First-principles data

Ir8O3Sn3Ti13 in R-3m, no. 166; r2SCAN; modulus of elasticity in shear 74 GPa; Young's modulus 198 GPa
CaPd7 in P63/mmc, no. 194; r2SCAN; modulus of elasticity in shear 43 GPa; Young's modulus 118 GPa
Ba2Ni2PSn in Cmc21, no. 36; r2SCAN; modulus of elasticity in shear 23 GPa; Young's modulus 61 GPa
BiSc2SbO6 in R3; r2SCAN; modulus of elasticity in shear 38 GPa; Young's modulus 88 GPa
Cs2Ga2Se3Te in P1, no. 1; r2SCAN; modulus of elasticity in shear 5 GPa; Young's modulus 14 GPa
Co3NaO6 in C2/m, no. 12; r2SCAN+U+rVV10; modulus of elasticity in shear 45 GPa; Young's modulus 114 GPa
Al2BeC2 in P-4m2, no. 115; r2SCAN; modulus of elasticity in shear 143 GPa; Young's modulus 335 GPa
H6K3O6Yb in C2/c, no. 15; r2SCAN; modulus of elasticity in shear 13 GPa; Young's modulus 34 GPa
AlCu4Ni7 in Pmmm, no. 47; r2SCAN; modulus of elasticity in shear 82 GPa; Young's modulus 216 GPa
BaCaSn in Pnma; r2SCAN; modulus of elasticity in shear 20 GPa; Young's modulus 48 GPa
CaPoO3 in R3c; r2SCAN; modulus of elasticity in shear 14 GPa; Young's modulus 39 GPa
GeIrO4 in Cmmm, no. 65; r2SCAN; modulus of elasticity in shear 117 GPa; Young's modulus 306 GPa
K3PO4 in Pnma; r2SCAN; modulus of elasticity in shear 21 GPa; Young's modulus 55 GPa
Ga2SeTe in R3m, no. 160; r2SCAN; modulus of elasticity in shear 14 GPa; Young's modulus 33 GPa
Al2CuO12Si4 in P-1, no. 2; r2SCAN+U+rVV10; modulus of elasticity in shear 42 GPa; Young's modulus 101 GPa
lanthanum pentaphosphate in P21/c, no. 14; r2SCAN; modulus of elasticity in shear 34 GPa; Young's modulus 83 GPa
CuO2Pd in Pmmm, no. 47; r2SCAN; modulus of elasticity in shear 29 GPa; Young's modulus 82 GPa
InPtSn in F-43m, no. 216; r2SCAN+rVV10; modulus of elasticity in shear 34 GPa; Young's modulus 93 GPa
Sc3SeTe3 in I4132, no. 214; r2SCAN+rVV10; modulus of elasticity in shear 37 GPa; Young's modulus 89 GPa
CoSnGe in F-43m; r2SCAN; modulus of elasticity in shear 35 GPa; Young's modulus 97 GPa
Ca3Sn2O7 in Amm2; r2SCAN; modulus of elasticity in shear 55 GPa; Young's modulus 147 GPa
Hf3Si in P42/n; r2SCAN; modulus of elasticity in shear 74 GPa; Young's modulus 187 GPa
In2N5Ti4V2 in P-3m1, no. 164; r2SCAN; modulus of elasticity in shear 123 GPa; Young's modulus 303 GPa
Na2O12SrV4 in P4/nbm, no. 125; r2SCAN; modulus of elasticity in shear 26 GPa; Young's modulus 66 GPa
C15 Co2Hf; r2SCAN; modulus of elasticity in shear 90 GPa; Young's modulus 232 GPa
Mn6Ni16Si7 in Fm-3m; r2SCAN; modulus of elasticity in shear 93 GPa; Young's modulus 238 GPa [experiment: Young's modulus = 220 GPa (polycrystal, Berkovich nanoindentation)]
BaGeLi2S4 in I-42m, no. 121; r2SCAN; modulus of elasticity in shear 23 GPa; Young's modulus 58 GPa
Bi2Cs2HgIn in Ibam, no. 72; r2SCAN+rVV10; modulus of elasticity in shear 7 GPa; Young's modulus 18 GPa
4H-SnS2 in P63mc; r2SCAN+rVV10; modulus of elasticity in shear 23 GPa; Young's modulus 57 GPa
Al2AsRb3Se3 in Pnma, no. 62; r2SCAN+rVV10; modulus of elasticity in shear 12 GPa; Young's modulus 30 GPa
LiS2Sb in Pnma, no. 62; r2SCAN+D4; modulus of elasticity in shear 16 GPa; Young's modulus 43 GPa
Ag5CuHg2Pd8 in C2/m, no. 12; r2SCAN; modulus of elasticity in shear 38 GPa; Young's modulus 103 GPa